Computed values

MACE-MPA-0 (machine-learned potential) run on LuZn2SbO6 (R3, rhombohedral) finished: G_H = 63.35 GPa, VRH-averaged elastic modulus E = 140.8 GPa, elastic stiffness c11 = 219.8 GPa, elastic stiffness c12 = 69.54 GPa, elastic stiffness c13 = 11.27 GPa, elastic stiffness c33 = 56.85 GPa
PET-OMat-S (machine-learned potential) run on magnesium manganese selenide (MgMn5Se6) (P-62m, hexagonal) finished: G_H = 13.54 GPa, VRH-averaged elastic modulus E = 37.32 GPa, elastic stiffness c11 = 70.98 GPa, elastic stiffness c12 = 57.72 GPa, elastic stiffness c13 = 31.80 GPa, elastic stiffness c33 = 78.45 GPa
PET-OMat-S (machine-learned potential) run on Ca2FeRu3Si2P2 (Cm) finished: G_H = 76.03 GPa, VRH-averaged elastic modulus E = 186.1 GPa, highest Gamma-point phonon wavenumber of the calculated cell = 412.5 cm⁻¹, energy difference ΔE with respect to the C2 ordered configuration = -1.641 meV per atom, VRH Poisson's ratio = 0.224, polycrystalline P-wave velocity = 6.109 km/s
PET-OMat-S (machine-learned potential) run on MoPt3Si5 (P3m1) finished: G_H = 24.07 GPa, VRH-averaged elastic modulus E = 68.57 GPa, elastic stiffness c11 = 181.2 GPa, elastic stiffness c12 = 133.1 GPa, elastic stiffness c13 = 128.0 GPa, elastic stiffness c33 = 225.6 GPa
MACE-MPA-0 (machine-learned potential) run on barium bismuth oxide (Ba3Bi4O9) (R32, rhombohedral) finished: G_H = 17.18 GPa, VRH-averaged elastic modulus E = 42.92 GPa, VRH Poisson's ratio = 0.249, polycrystalline P-wave velocity = 2.757 km/s, aggregate shear-wave velocity V_S = 1.593 km/s, elastic-constant Debye temperature T_D = 189.8 K
MACE-MPA-0 (machine-learned potential) run on yttrium lithium oxide (YLiO2) (P63/mmc, hexagonal) finished: G_H = 23.02 GPa, VRH-averaged elastic modulus E = 63.75 GPa, elastic stiffness c11 = 168.0 GPa, elastic stiffness c12 = 50.94 GPa, elastic stiffness c13 = 44.82 GPa, elastic stiffness c33 = 218.2 GPa
PET-OMat-S+D3(BJ) (machine-learned potential) run on ordered AlP0.5As0.5 (R-3m, rhombohedral), same cell size and shape as Ga2PAs finished: G_H = 37.59 GPa, VRH-averaged elastic modulus E = 96.93 GPa, elastic stiffness c11 = 133.8 GPa, elastic stiffness c12 = 53.46 GPa, elastic stiffness c13 = 39.93 GPa, elastic stiffness c33 = 156.0 GPa
PET-OMat-S (machine-learned potential) run on barium lanthanum ruthenium oxide (BaLaRu2O6) (P4/mmm, tetragonal) finished: G_H = 59.31 GPa, VRH-averaged elastic modulus E = 158.7 GPa, elastic stiffness c11 = 255.1 GPa, elastic stiffness c12 = 123.7 GPa, elastic stiffness c13 = 112.5 GPa, elastic stiffness c33 = 258.0 GPa
SevenNet-l3i5 (machine-learned potential) run on Hf3Sn2 (P4/mbm) finished: G_H = 32.44 GPa, VRH-averaged elastic modulus E = 89.19 GPa, elastic stiffness c11 = 140.4 GPa, elastic stiffness c12 = 116.4 GPa, elastic stiffness c13 = 103.0 GPa, elastic stiffness c33 = 141.2 GPa
PET-MAD-S 1.6 (machine-learned potential) run on BeAg2GeTe4 (Ama2, orthorhombic) finished: G_H = 15.78 GPa, VRH-averaged elastic modulus E = 42.20 GPa, VRH Poisson's ratio = 0.337, polycrystalline P-wave velocity = 3.341 km/s, aggregate shear-wave velocity V_S = 1.655 km/s, elastic-constant Debye temperature T_D = 179.8 K
MACE-MPA-0 (machine-learned potential) run on NbCu3 (Fm-3m) finished: G_H = 44.39 GPa, VRH-averaged elastic modulus E = 122.8 GPa, elastic stiffness c11 = 190.6 GPa, elastic stiffness c12 = 167.6 GPa, elastic stiffness c44 = 99.46 GPa, VRH Poisson's ratio = 0.383
PET-OMat-S (machine-learned potential) run on uranium rhodium silicide (URh2Si2) (P4/nmm, tetragonal) finished: G_H = 59.03 GPa, VRH-averaged elastic modulus E = 157.5 GPa, elastic stiffness c11 = 228.1 GPa, elastic stiffness c12 = 117.1 GPa, elastic stiffness c13 = 122.2 GPa, elastic stiffness c33 = 246.6 GPa
PET-OMAD-S (machine-learned potential) run on Ag8In intermetallic (I4/mmm, tetragonal) finished: G_H = 35.94 GPa, VRH-averaged elastic modulus E = 96.96 GPa, elastic stiffness c11 = 161.7 GPa, elastic stiffness c12 = 68.41 GPa, elastic stiffness c13 = 89.91 GPa, elastic stiffness c33 = 141.7 GPa
PET-MAD-S 1.6 (machine-learned potential) run on hafnium silicon telluride (P4/nmm, tetragonal), same cell size and shape as HfSiSe finished: G_H = 77.90 GPa, VRH-averaged elastic modulus E = 197.1 GPa, elastic stiffness c11 = 284.9 GPa, elastic stiffness c12 = 131.0 GPa, elastic stiffness c13 = 124.6 GPa, elastic stiffness c33 = 119.3 GPa
PET-MAD-S 1.6 (machine-learned potential) run on HfSnS2Te2 (Imma, orthorhombic) finished: G_H = 20.24 GPa, VRH-averaged elastic modulus E = 50.83 GPa, VRH Poisson's ratio = 0.256, polycrystalline P-wave velocity = 3.157 km/s, aggregate shear-wave velocity V_S = 1.808 km/s, elastic-constant Debye temperature T_D = 198.0 K
PET-OMAD-S (machine-learned potential) run on AgIn5 intermetallic (P4/mmm, tetragonal) finished: G_H = 6.21 GPa, VRH-averaged elastic modulus E = 17.83 GPa, elastic stiffness c11 = 57.73 GPa, elastic stiffness c12 = 36.80 GPa, elastic stiffness c13 = 42.34 GPa, elastic stiffness c33 = 54.15 GPa
MACE-MPA-0 (machine-learned potential) run on HfV3SiC2 (Cmcm, orthorhombic) finished: G_H = 90.59 GPa, VRH-averaged elastic modulus E = 238.3 GPa, VRH Poisson's ratio = 0.315, polycrystalline P-wave velocity = 6.650 km/s, aggregate shear-wave velocity V_S = 3.455 km/s, elastic-constant Debye temperature T_D = 503.0 K
DFT (PBEsol) run on vacancy-ordered double perovskite cesium hexachlorostannate(IV) finished: G_H = 6.37 GPa, VRH-averaged elastic modulus E = 16.15 GPa, elastic stiffness c11 = 17.89 GPa, elastic stiffness c12 = 8.41 GPa, elastic stiffness c44 = 7.77 GPa
PET-OMat-S (machine-learned potential) run on Co2NiIn2 intermetallic (R3m, rhombohedral) finished: G_H = 26.94 GPa, VRH-averaged elastic modulus E = 74.96 GPa, elastic stiffness c11 = 196.4 GPa, elastic stiffness c12 = 84.04 GPa, elastic stiffness c13 = 79.27 GPa, elastic stiffness c33 = 160.1 GPa
PET-OMat-S (machine-learned potential) run on cesium calcium cadmium telluride (Cs2CaCd2Te4) (C2/m, monoclinic) finished: G_H = 9.48 GPa, VRH-averaged elastic modulus E = 23.96 GPa, VRH Poisson's ratio = 0.264, polycrystalline P-wave velocity = 2.473 km/s, aggregate shear-wave velocity V_S = 1.400 km/s, elastic-constant Debye temperature T_D = 135.9 K
MACE-MPA-0 (machine-learned potential) run on BaGd2Se3 (C2/m) finished: G_H = 32.22 GPa, VRH-averaged elastic modulus E = 81.47 GPa, VRH Poisson's ratio = 0.264, polycrystalline P-wave velocity = 3.872 km/s, aggregate shear-wave velocity V_S = 2.191 km/s, elastic-constant Debye temperature T_D = 237.8 K
PET-OMat-S (machine-learned potential) run on Co4CuIn3 (P4/mmm) finished: G_H = 45.17 GPa, VRH-averaged elastic modulus E = 120.6 GPa, elastic stiffness c11 = 141.1 GPa, elastic stiffness c12 = 113.2 GPa, elastic stiffness c13 = 104.8 GPa, elastic stiffness c33 = 170.2 GPa
CHGNet 0.3.0 (machine-learned potential) run on Ti3NbRu3Co intermetallic (P4mm, tetragonal) finished: G_H = 11.08 GPa, VRH-averaged elastic modulus E = 32.59 GPa, elastic stiffness c11 = 210.7 GPa, elastic stiffness c12 = 169.9 GPa, elastic stiffness c13 = 170.8 GPa, elastic stiffness c33 = 205.2 GPa
optB88-vdW run on ordered Cd0.25Zn0.75Se (I-42m, tetragonal) finished: G_H = 19.41 GPa, VRH-averaged elastic modulus E = 52.23 GPa, elastic stiffness c11 = 73.40 GPa, elastic stiffness c12 = 50.18 GPa, elastic stiffness c13 = 47.87 GPa
DFT (PBEsol) run on antifluorite lithium telluride finished: G_H = 18.84 GPa, VRH-averaged elastic modulus E = 45.94 GPa, elastic stiffness c11 = 48.14 GPa, elastic stiffness c12 = 16.81 GPa, elastic stiffness c44 = 21.32 GPa
PET-MAD-S 1.6 (machine-learned potential) run on lanthanum silver bismuth fluoride (LaAgBiF) (P4/nmm, tetragonal) finished: G_H = 27.79 GPa, VRH-averaged elastic modulus E = 73.55 GPa, elastic stiffness c11 = 122.6 GPa, elastic stiffness c12 = 53.41 GPa, elastic stiffness c13 = 59.44 GPa, elastic stiffness c33 = 67.67 GPa
DFT (PBEsol) run on ordered Ba0.25Ca0.75Se (Cmmm, orthorhombic), same cell size and shape as BaCa3S4 finished: G_H = 36.81 GPa, VRH-averaged elastic modulus E = 95.26 GPa, VRH Poisson's ratio = 0.294, polycrystalline P-wave velocity = 5.124 km/s, aggregate shear-wave velocity V_S = 2.768 km/s
r2SCAN meta-GGA run on SrMg2P2O8 (P-3, trigonal) finished: G_H = 29.16 GPa, VRH-averaged elastic modulus E = 78.27 GPa, elastic stiffness c11 = 128.9 GPa, elastic stiffness c12 = 62.80 GPa, elastic stiffness c13 = 61.54 GPa
SevenNet-l3i5 (machine-learned potential) run on Ba2HgBi2 intermetallic (Ibam, orthorhombic) finished: G_H = 3.44 GPa, VRH-averaged elastic modulus E = 9.85 GPa, VRH Poisson's ratio = 0.431, polycrystalline P-wave velocity = 1.987 km/s, aggregate shear-wave velocity V_S = 0.691 km/s, elastic-constant Debye temperature T_D = 67.74 K
Stillinger-Weber (force field) run on ordered Hg0.25Zn0.75Se (P-4m2, tetragonal) finished: G_H = 24.52 GPa, VRH-averaged elastic modulus E = 64.80 GPa, elastic stiffness c11 = 101.0 GPa, elastic stiffness c12 = 37.52 GPa, elastic stiffness c13 = 45.66 GPa, elastic stiffness c33 = 85.45 GPa
Stillinger-Weber (force field) run on HgZn2S2Te (P3m1, trigonal) finished: G_H = 28.02 GPa, VRH-averaged elastic modulus E = 76.22 GPa, elastic stiffness c11 = 146.2 GPa, elastic stiffness c12 = 79.57 GPa, elastic stiffness c13 = 65.02 GPa, elastic stiffness c33 = 116.2 GPa
PET-MAD-S 1.6 (machine-learned potential) run on lead(II) telluride (P63/mmc, hexagonal), starting from the NiAs-type structure finished: G_H = 19.93 GPa, VRH-averaged elastic modulus E = 51.05 GPa, elastic stiffness c11 = 53.10 GPa, elastic stiffness c12 = 27.17 GPa, elastic stiffness c13 = 30.68 GPa, elastic stiffness c33 = 70.67 GPa [experimental value: PbTe (Fm-3m): shear modulus = 23.1 GPa, Young's modulus = 58 GPa]